Calculated properties

HSE06 predicts that orthorhombic As2Ga5PSb2 (Imm2) has a calculated band gap Eg of 0.97 eV.

HSE12s gives monoclinic HLaO2 (P21/m) a calculated Eg (direct) of 5.854 eV.

PBEsol gives rhombohedral Be2Cd3S4Se (R3m) a lowest zone-center optical phonon frequency (negative if imaginary) of 22.92 cm-1.

mBJ predicts that zincblende Si0.5Ge0.5 (F-43m) ((111) plane strained biaxially by +2.4%) has a calculated band gap Eg of 0.88 eV. As measured, Si0.5Ge0.5 (alloy, amorphous) has an optical gap of 1.45 eV (film, hydrogenated a-Si,Ge:H, about 50 at.% Ge, glow discharge, Tauc plot).

TM predicts that cubic AgLi (Fd-3m) (remark: doubtful: it includes the strain energy of another functional's geometry) has an E_form of -0.07 eV/atom.

AM05 predicts that Al3BN2P2 (P-4m2) has an E_form of -0.71 eV/atom.

PBEsol gives monoclinic CuSe2Y (C2/m) a G_VRH of 27.31 GPa, an isotropic Young's modulus in the Voigt–Reuss–Hill (VRH) scheme of 70.73 GPa, a νH of 0.295, a longitudinal sound velocity vl (polycrystalline) of 4.021 km/s and a polycrystalline shear wave velocity of 2.169 km/s.

PBEsol gives MoAl (Fd-3m) a νH of 0.360, a longitudinal sound velocity vl (polycrystalline) of 6.318 km/s, a polycrystalline shear wave velocity of 2.954 km/s and a Debye characteristic temperature from elastic data of 403.9 K.

PET-OMat-S (machine-learned potential) predicts that tetragonal Cd2Hg2S5Zn (I-4m2) has an E_form of -0.46 eV/atom.

HSE12s predicts that tetragonal In2MgN4Sn (I-42m) has an effective mass of electrons of 0.14 m₀.

LDA gives C15 Laves phase TaV2 a V/N of 14.2 Å³ per atom. Experimentally, it has a volume of 15.29 Å³/atom (diffraction).

HSE06 predicts that hexagonal BaGaNi (P63/mmc) has a mean density of states in a window of roughly ±0.2 eV centred on EF of 0.788 states/eV per atom.

r²SCAN predicts that tetragonal BGa3N2P2 (P-4m2) (remark: doubtful) has a hole eff. mass (directional harmonic avg.) of 0.284 m₀.

rVV10 gives NbS2Cl2 (C2/m) a calculated band gap Eg of 1.31 eV. As measured, NbS2Cl2 (C2/m) has a band gap of 1.89 eV (single crystal, 298 K, indirect, optical absorption).

rev-vdW-DF2 gives tetragonal Br5K2STa (I4mm) a V/N of 30.5 Å³ per atom.

HSE06 predicts that tetragonal HfPdZn2 (P4/mmm) has a calculated band gap Eg of 0.00 eV.